Calculated properties

Formula, Symmetry, Case, Method, Remark, Result, measured
AlB2MnV, C2/m, -, LDA, doubtful: it includes the strain energy of another functional's geometry, E_form -0.59 eV/atom, -
WMoSe2S2, P-6m2, "V substituting for W, 1 in 4", PBE, doubtful: it includes the strain energy of another functional's geometry, ΔE_sub -0.21 eV, -
GeMg3O8SiZn, P3m1, -, mBJ, -, me* 0.48 m0, -
STeW, -, "neutral S monovacancy (V_{S}) in a sheet, 36-atom host supercell", HSE06@PBE, -, computed max. energy gap near EF 1.321 eV; computed E_LUMO − E_HOMO 1.321 eV, -
Au3Zn, P-6m2, -, LDA, -, V/N 16.0 A^3/atom, Au3Zn (Cmce): volume 16.26 Å³/atom (diffraction)
PtInGa, F-43m, "Sn substituting for Ga, 1 in 8", PBE, -, ΔE_sub 0.09 eV, -
Ge2HfSi2Ti, C2, -, PW91, -, N(E) within ~0.2 eV of EF 0.340 states/eV per atom, -
ordered Ta0.5Nb0.5, Pm-3m, -, optB88-vdW, -, bulk modulus B0 182 GPa, -
Ge5Pb(001) surface, C2/m, d_slab = 9.8 Å, PBE+D3, -, N(E) within ~0.2 eV of EF 0.313 states/eV per atom, -
ZrCuSi2, P4/nmm, "(100) surface, 7.3 Å film", PBEsol, -, mean nearest-neighbour distance 2.445 Å; slab thickness between the outermost nuclei 5.699 Å; minimum atomic pair distance r_min 2.253 Å, -
Au3Y3Se4S2, R3, -, WC, -, E_form -1.06 eV/atom, -
Mg2GeSiO6, R3, "In substituting for Si, 1 in 4", r²SCAN, -, ΔE_sub 6.53 eV, -
ordered InP0.5Sb0.5, Pmn2_1, -, PET-OMat-S+D3(BJ) (machine-learned potential), -, Voigt–Reuss–Hill shear modulus 25.51 GPa; polycrystalline Young's modulus (Hill) 65.37 GPa; highest zone-center phonon frequency of the computed cell 306.3 cm^-1; Poisson's ratio (Voigt–Reuss–Hill average) 0.281; empirically estimated Vickers hardness 3.852 GPa; longitudinal sound speed in the polycrystalline material 3.976 km/s, -
Co3NiSi4, R3, -, PBEsol, -, N(E) within ~0.4 eV of EF 0.339 states/eV per atom, -
hcp Fe, P63/mmc, -, r²SCAN, -, N(E) within ~0.2 eV of EF 1.089 states/eV per atom; avg. Fermi velocity vF 4.021 10⁵ m/s, -
Na3O4V(100) surface, I-42m, d_slab = 7.5 Å, PET-OMAD-S+D3(BJ) (machine-learned potential), -, surface energy 1.11 J m-2, -